First-principles data

At the r²SCAN level, the (110) facet of tetragonal V6WRu (I4/mmm, No. 139) shows a surface energy of 3.32 J/m2.
According to r2SCAN+rVV10, the (201) surface of π-SnSe (P213) has a surface energy of 0.40 J/m2.
At the r²SCAN level, rhombohedral zinc orthoperiodate (Zn5I2O12) (R-3, No. 148) shows a net magnetic moment of 0.00 μB/atom.
According to r²SCAN, the (01-12) facet of rhombohedral yttrium cyanamide (Y2(CN2)3) (R-3c, No. 167) has a surface energy of 0.54 J/m2.
At the r²SCAN level, trigonal GaZrNbO6 (P321, No. 150) shows a density of 5.74 g/cm³, an energy above competing phases of 46 meV/atom and a cohesive energy of 6.47 eV/atom.
According to r²SCAN, hexagonal ScNbN2 (P63/mmc, No. 194) has a volume of 10.8 Å³/atom.
At the r2SCAN+rVV10 level, cubic ordered Mg0.75Hg0.25Te (P-43m, No. 215) shows a density of 4.83 g/cm³, an energy above competing phases of 10 meV/atom and a cohesive energy of 2.83 eV/atom.
According to r²SCAN, the (101) facet of tetragonal Na14Li (P42/mnm, No. 136) has a surface energy of 0.25 J/m2.
At the r²SCAN level, tetragonal SrY11Zn2Se10 (P4/nmm, No. 129) shows a theoretical band gap of 0.00 eV.
According to r²SCAN, monoclinic NbRh3Ga2 (P21/m, No. 11) has a formation energy of -0.68 eV/atom.
According to r²SCAN, orthorhombic Ba6Mg19Al4 (Immm, No. 71) (remark: the magnetic order is undecided) has a net magnetic moment of 0.03 μB/atom.
At the r²SCAN level, rhombohedral ScHfCuAl3 (R-3m, No. 166) shows a volume of 16.7 Å³/atom.
At the r2SCAN+U level, cubic CuTcO4 (Fd-3m, No. 227) shows a theoretical band gap of 2.04 eV.
At the r²SCAN level, the (120) surface of NbW2B (P42/n) shows a surface energy of 3.13 J/m2.
At the r²SCAN level, monoclinic Rb3Sc8S12 (P2/m, No. 10) shows a formation energy of -2.07 eV/atom.
At the r²SCAN level, orthorhombic Mg2AlGe2P5 (C2221, No. 20) shows a bulk modulus of 75 GPa.
At the HSE level, monoclinic scandium(III) oxide shows a volume of 11.0 Å³/atom. Experimentally, Sc2O3 (Ia-3) has a volume of 11.96 Å³/atom (diffraction).
At the r²SCAN level, orthorhombic Na2CuP (Cmcm, No. 63) shows an electronic permittivity by r2SCAN of 8.81.
At the r²SCAN level, YbCoSi (Pnma) shows a bulk modulus of 88 GPa.
At the r²SCAN level, MnP-type platinum monogermanide (Pnma, No. 62) shows a volume of 16.4 Å³/atom. Experimentally, it has a volume of 16.08 Å³/atom (diffraction).
According to derived from HSE06, and from the study of self-trapping (r2SCAN+rVV10, with the carrier's self-interaction removed), with any spin-orbit correction, tetragonal NaCaHO (P4/nmm, No. 129) has a theoretical band gap, with any spin-orbit shift, less the depth of the self-trapped hole's level of 1.47 eV.
At the r²SCAN level, Sc3TaC4 (Pm-3m) shows a volume of 12.0 Å³/atom.
At the r2SCAN+rVV10 level, orthorhombic ordered Cd0.75Zn0.25O (Pmn21, No. 31) shows a volume of 12.6 Å³/atom.
According to r²SCAN, hexagonal Zr4InC2 (P63/mmc, No. 194) has a volume of 17.9 Å³/atom.